Computed values

Within HSE06, rocksalt SnS (external pressure of 1.5 GPa) is found to have a mean atomic volume of 24 Å3/atom. In experiments on SnS (Fm-3m) at ambient pressure, the volume is 24.39 Å³/atom (diffraction).
Within r2SCAN, Pt₄Pd in C2/m (uniaxial strain ∥ [010]: -1%) is found to have a mean atomic volume of 15 Å3/atom.
Within PBEsol, PdCaO₃ in P6₃mc is found to have a mean atomic volume of 13 Å3/atom.
Within r2SCAN, GaY₃O₆ in Cmc2₁ (external pressure of 10 GPa) is found to have a mean atomic volume of 13 Å3/atom.
Within PET-OMAD-S (machine-learned potential), MoNb in Pm-3m is found to have a mean atomic volume of 16 Å3/atom.
V4C2SnPb in P-6m2 was studied in r2SCAN, where its mean atomic volume equals 14 Å3/atom.
AlCu₂Pt₃ in Cmmm was studied in SG4, where its mean atomic volume equals 13 Å3/atom.
Within HSE06, ordered MgSn₀.₅Ge₀.₅O₃ in C2/m is found to have a mean atomic volume of 10 Å3/atom.
Within PBEsol, SnIn₄Au₃ in P4mm is found to have a mean atomic volume of 22 Å3/atom.
LaCrC2 in Amm2 (spins parallel) was studied in SOGGA, where its mean atomic volume equals 14 Å3/atom.
Cd₃Sn₂Se₂Te₃ in C2/m was studied in PET-OMAD-S (machine-learned potential), where its mean atomic volume equals 27 Å3/atom.
Within SCAN+rVV10, CdCl2-type CoCl2 in R-3m is found to have a mean atomic volume of 20 Å3/atom. Experimentally, it has a volume of 21.09 Å³/atom (diffraction).
ordered WNi₃Si₀.₅Ge₁.₅ in I4mm was studied in PBEsol, where its mean atomic volume equals 12 Å3/atom.
Within SOGGA11, Sn₂InPd₃ in P-6m2 (external pressure of 3 GPa) is found to have a mean atomic volume of 20 Å3/atom.
Within TPSS, MgCaPH in R-3m ((0001) biaxial strain, ε = +2%) is found to have a mean atomic volume of 19 Å3/atom.
Al₄Cu₂CoTa in P4/mmm was studied in MACE-MPA-0 (machine-learned potential) (remark: doubtful: it relaxed to a cell whose proportions differ from the given one's by over 8%), where its mean atomic volume equals 14 Å3/atom.
Within PBEsol, ordered CuIn₀.₅Al₀.₅O₂ in P2/m (external pressure of 1.5 GPa) is found to have a mean atomic volume of 12 Å3/atom.
Within SevenNet-l3i5 (machine-learned potential), BaRuGeO6 in P312 is found to have a mean atomic volume of 15 Å3/atom.
Within MACE-MPA-0 (machine-learned potential), ordered Zr₀.₇₅Ti₀.₂₅Sb in P-6m2 (P-6m2 configuration, 50% heteroatomic pairs) is found to have a mean atomic volume of 24 Å3/atom.
C₆H₁₆I₂N₂Pd in C2/c (external pressure of 1 GPa) was studied in r2SCAN+rVV10, where its mean atomic volume equals 10 Å3/atom. When C6H16I2N2Pd (C2/c) at ambient pressure is measured, the volume is 10.84 Å³/atom (100 K, diffraction).
Within HISS, Rh₂CoFe₅ in I4/mmm ((001) biaxial strain, ε = -2.25%) is found to have a mean atomic volume of 13 Å3/atom.
ordered CdSe₀.₁₂₅S₀.₃₇₅Te₀.₅ in Pm (external pressure of 1 GPa) was studied in r2SCAN, where its mean atomic volume equals 30 Å3/atom.
AlCuLa in P-6m2 was studied in rSCAN, where its mean atomic volume equals 23 Å3/atom.
Within PET-OMat-S (machine-learned potential), CdAu₆Sb in Pmm2 is found to have a mean atomic volume of 19 Å3/atom.